{"formula": "Ni5MgBaP2", "sg": "P4/mmm", "xc": "r²SCAN", "volume per atom [Å³ per atom]": 15.5}
{"formula": "Zr2HfSiC4", "sg": "P3m1", "xc": "r²SCAN", "volume per atom [Å³ per atom]": 14.8}
{"formula": "TiMoS2Te2", "sg": "P-6m2", "xc": "vdW-DF-cx", "volume per atom [Å³ per atom]": 21.4}
{"formula": "PtPd2Yb", "sg": "P4/mmm", "xc": "r²SCAN", "remark": "doubtful", "volume per atom [Å³ per atom]": 16.9}
{"formula": "MnCu2SiS3Se", "sg": "Cm", "xc": "r²SCAN", "volume per atom [Å³ per atom]": 19.1}
{"formula": "In2Al3As3Bi2", "sg": "Imm2", "xc": "GGA-PBEsol", "volume per atom [Å³ per atom]": 28.3}
{"formula": "Sc3YN2", "sg": "P63/mmc", "case": "at 2 GPa", "xc": "GGA-PBEsol", "volume per atom [Å³ per atom]": 16.0}
{"formula": "HfCo2NiSi5", "sg": "P3m1", "case": "+1.6% uniaxial strain along [0001]", "xc": "MACE-MPA-0 (machine-learned potential)", "volume per atom [Å³ per atom]": 14.2}
{"formula": "Ga3B3N4P2", "sg": "P3m1", "xc": "rev-vdW-DF2", "volume per atom [Å³ per atom]": 11.2}
{"formula": "Ag3Cd2PO6", "sg": "C2/m", "xc": "r²SCAN", "volume per atom [Å³ per atom]": 13.4}
{"formula": "Cu2Pt3Mg3", "sg": "Immm", "xc": "GGA-PBEsol", "volume per atom [Å³ per atom]": 14.5}
{"formula": "tetragonal RuTa", "case": "biaxially strained by +0.5% in the (100) plane", "xc": "TM", "volume per atom [Å³ per atom]": 15.8, "experimental value": "unstrained RuTa (P4/mmm): volume = 15.79 Å³/atom (diffraction)"}
{"formula": "Hg4CdS3Te2", "sg": "Imm2", "xc": "r²SCAN", "volume per atom [Å³ per atom]": 29.6}
{"formula": "InScSe3", "sg": "P21/m", "xc": "LDA", "volume per atom [Å³ per atom]": 23.7}
{"formula": "Ti4SrBa5O14", "sg": "Amm2", "case": "ε_[001] = -0.5%, uniaxial", "xc": "GGA-PBEsol", "volume per atom [Å³ per atom]": 13.8}
{"formula": "Sn5C4O", "sg": "Immm", "case": "biaxially strained by +3% in the (001) plane", "xc": "MACE-MPA-0 (machine-learned potential)", "volume per atom [Å³ per atom]": 14.2}